Computed values

formula; symmetry; case; theory; remark; result; measured
trigonal InGaAlN3; P3m1; -; PBEsol on HSE06 bands + spin-orbit coupling; -; "hole mobility perpendicular to the c axis at 300 K 42.39 cm² V⁻¹ s⁻¹; μh along c at 300 K 2.991 cm² V⁻¹ s⁻¹; average hole mobility in the strained plane at 300 K 42.39 cm² V⁻¹ s⁻¹; out-of-plane hole mobility at 300 K (normal to the strain plane) 2.991 cm² V⁻¹ s⁻¹"; -
AlB2-type TaB2; P6/mmm; at 3 gigapascals; PBEsol; -; K0 332 GPa; TaB2 (AlB2-type hexagonal, P6/mmm): bulk modulus 336.3 GPa (powder, equation of state from high-pressure X-ray diffraction)
chalcopyrite CuInTe2; -; -; PBEsol; -; "cell length a 6.182 Å; c-axis lattice parameter 12.39 Å; density ρ 6.080 g/cc; mean nearest-neighbour distance 2.620 Å; average distance d_avg from In to the 4 nearest atoms 2.816 Å"; a = 6.196, c = 12.416 Å (powder XRD), density 6.1 g/cm³ (chalcopyrite)
wurtzite GeC; -; (0001) biaxial strain, ε = +2%; PBEsol; -; "total energy per atom referenced to zero strain 13.32 meV per atom; mean in-plane stress σ∥ (positive = tensile) 9.193 GPa"; -
Li; Fm-3m; -; PET-OMAD-S (machine-learned potential); -; "GH 6.42 GPa; Young's modulus (Voigt–Reuss–Hill average) 16.61 GPa; elastic stiffness coefficient c11 17.17 GPa; elastic stiffness coefficient c12 11.54 GPa; elastic stiffness coefficient c44 11.03 GPa; max. Γ phonon freq. (computed cell) 341.9 1/cm"; "Li (bcc, Im-3m): shear modulus 4.24 GPa (298 K); Li (β (bcc, A2), Im-3m): Young's modulus 11.4 GPa"
α-Li2O; -; at 5 gigapascals; LDA; -; electron effective mass 0.50 m_0; -
L12 TaCo3; Pm-3m; uniaxially strained by -1% along [001]; PET-OMat-S (machine-learned potential); -; "total energy per atom referenced to zero strain 0.826 meV per atom; uniaxial normal stress (compression negative) -2.152 GPa"; -
α-Zr; P63/mmc; at 4.5 GPa; PET-OMAD-S (machine-learned potential); -; mean atomic volume 21 Å3/atom; Zr (P63/mmc) at ambient pressure: volume 23.28 Å³/atom (diffraction)
LiCu2Si; Fm-3m; -; LDA; -; "DOS near EF (about ±0.2 eV) 0.214 states/eV per atom; Fermi velocity averaged over the Fermi surface 10.86 10⁵ m/s"; -
rhombohedral InAlO3; R3m; (0001) biaxial strain, ε = -1.2%; PBE; doubtful; harmonic mean of the directional hole effective masses 1.518 m_0; -
rhombohedral Ge2STe; R3m; biaxially strained by +1.5% in the (0001) plane, cell otherwise fixed; PBE0@PBE; -; computed direct band gap 1.458 eV; -
trigonal MoNbSi; P3m1; -; r2SCAN; -; K0 175 GPa; -
rhombohedral NaNSe3; R-3c; -; r2SCAN; -; DOS near EF (about ±0.2 eV) 0.710 states/eV per atom; -
hexagonal Nb2BAs; P63/mmc; -; PBEsol; -; "DOS near EF (about ±0.2 eV) 0.292 states/eV per atom; GH 132.1 GPa; Young's modulus (Voigt–Reuss–Hill average) 326.3 GPa; elastic stiffness coefficient c11 323.5 GPa; elastic stiffness coefficient c12 124.0 GPa; elastic stiffness coefficient c13 147.4 GPa"; -
B11 TiAg; -; (001) biaxial strain, ε = -1.5%; EAM (force field); -; "total energy per atom referenced to zero strain 2.085 meV per atom; mean in-plane stress σ∥ (positive = tensile) -1.324 GPa"; -
tetragonal Na2HgO2; I4/mmm; -; PBE; -; mean atomic volume 16 Å3/atom; volume 15.49 Å³/atom (diffraction)
D022-TiGa3; -; in the unit cell of TiAl3; PBE; -; "DOS near EF (about ±0.2 eV) 0.416 states/eV per atom; Fermi velocity averaged over the Fermi surface 4.920 10⁵ m/s"; -
hexagonal IrRu5; P-6m2; -; LDA; -; computed bandgap 0.0 eV; -
trigonal Hf2TiCN2; P3m1; -; vdW-DF-cx; -; DOS near EF (about ±0.2 eV) 0.296 states/eV per atom; -
TaTiMo2; Fm-3m; -; r2SCAN; -; "electron-phonon coupling strength λ 0.810; electron MFP at 300 K 4.104 nm"; -
cubic ScN; -; (001) biaxial strain, ε = +1.5%; r2SCAN; -; wavenumber of the lowest-lying optical phonon at the Brillouin zone centre (negative if imaginary) 251.6 1/cm; -
cubic LuTiRu2; Fm-3m; -; LDA; -; "longitudinal wave speed cL in a polycrystal 5.122 km s⁻¹; aggregate shear-wave velocity VS 2.615 km s⁻¹; Debye temperature ΘD from the average sound velocity 350.6 K"; -
trigonal PbSb2O6; P-31m; -; PBEsol; -; computed direct band gap 2.315 eV; -
rhombohedral GaAlO3; R3m; (0001) biaxial strain, ε = +0.5%; PBE+D3(BJ); -; "longitudinal wave speed cL in a polycrystal 5.919 km s⁻¹; aggregate shear-wave velocity VS 3.066 km s⁻¹; Debye temperature ΘD from the average sound velocity 468.6 K"; -